r2SCAN meta-GGA predicts that the potassium titanium fluoride K2TiF6 (P-3m1) (remark: without LO-TO splitting) has a highest zone-center phonon frequency of 605 cm⁻¹. Experiment gives it a highest zone-centre phonon of 614 cm⁻¹ (trigonal, powder, Raman and INS).

DFT (PBEsol) predicts that the vanadium tantalum oxide VTaO4 (I41md) (under biaxial strain of +2% in the (001) plane, other dimensions fixed) has a net magnetic moment of 0.33 μB per atom.

rev-vdW-DF2 predicts that the titanium platinum selenide TiPtSe4 (P-3m1) (biaxially strained by -1% in the (0001) plane) has a calculated band gap of 0.00 eV.

SevenNet-l3i5 (machine-learned potential) gives ordered In0.25Ga0.25Al0.5As0.5Sb0.5 (Pm) (biaxially strained by -1.2% in the (001) plane) an energy relative to the unstrained cell of 2.247 meV/atom and a mean in-plane stress, positive in tension of -1.068 GPa.

SevenNet-l3i5 (machine-learned potential) predicts that AgSn2AsBr2 (P-6m2) (remark: without LO-TO splitting) has a highest zone-center phonon frequency of 144 cm⁻¹.

EAM (force field) gives Co2PtAl (Pmmm) a volume of 13.2 Å³ per atom.

rVV10 predicts that ordered W0.25Mo0.75Te2 (Pmm2) (biaxially strained by +1% in the (010) plane) has a lattice constant a of 3.634 Å, a lattice constant b of 14.15 Å, a lattice constant c of 6.296 Å, a density of 7.655 g/cm³, a mean distance to the nearest neighbour of 2.772 Å and a shortest distance from Mo to its first shell of neighbours of 2.772 Å.

rigid-ion Morse (force field) gives GeZrO4 (P21/c) a volume of 11.0 Å³ per atom. In experiments on GeZrO4 (I41/a), the volume is 10.41 Å³/atom (diffraction).

DFT-LDA gives the hafnium platinum silicide Hf4PtSi3 (Pm) a calculated band gap of 0.00 eV.

MACE-MPA-0 (machine-learned potential) predicts that ordered Mg0.2Zn0.8O (P3m1) (biaxially strained by +0.5% in the (0001) plane) has a volume of 12.4 Å³ per atom.

PET-OMAD-S (machine-learned potential) gives the sodium iridium platinum oxide Na8IrPtO8 (P4/m) (uniaxial strain ε = +1.2% along [110]) a volume of 13.3 Å³ per atom.

DFT (PBEsol) predicts that the iron cobalt boride FeCoB (Ima2) has a lattice constant a of 4.148 Å, a lattice constant b of 4.976 Å, a lattice constant c of 4.968 Å, a density of 8.136 g/cm³ and a mean distance to the nearest neighbour of 2.104 Å.

DFT (PBEsol) gives rutile TiO2 (P42/mnm) (+0.5% biaxial strain in the (001) plane) a mean electronic relative permittivity of 7.930 and a long-wavelength refractive index (mean over directions) of 2.816. When unstrained TiO2 (rutile, P42/mnm) is measured, the electronic permittivity is 7.3 (square of refractive index) and the refractive index is 2.9 (larger of the two principal indices).

DFT (PBE) gives MoSSe (P63mc) a calculated band gap of 0.68 eV. Experiment gives MoSSe (P3m1) an optical gap of 1.68 eV (film, 1 layer, photoluminescence).

MS2 gives a sheet of TaS2 (+1.5% biaxial strain in its plane) a work function of 6.08 eV.

PET-OMat-S (machine-learned potential) predicts that ordered Sc0.25In0.25Al0.5N (I-42m) has an energy relative to the I-4 order of 34.81 meV/atom.